Computed values

## Mg5RhCu (space group P4/mmm)
AM05 results
electronic density of states near the Fermi level (within about 0.2 eV): 0.404 states/eV per atom

## CF4 (space group C2/c)
r2SCAN+D3(BJ) results
unit-cell parameter a: 8.354 Å
cell length b: 4.213 Å
c-axis lattice parameter: 8.261 Å
density: 2.312 g cm⁻³
mean distance to the closest neighbouring atom: 1.324 Å
β (conventional cell): 119.6 °
experiment: a = 8.435, b = 4.32, c = 8.48 Å (diffraction, on the paper's own axes)

## C6Cl3F3 (space group C2/c)
rev-vdW-DF2 results
atomic volume: 15.5 Å³ per atom

## aluminum vanadate (space group I41/amd), on the lattice of ScVO4
DFT (r2SCAN) results
median energy of optical excitations: 5.993 eV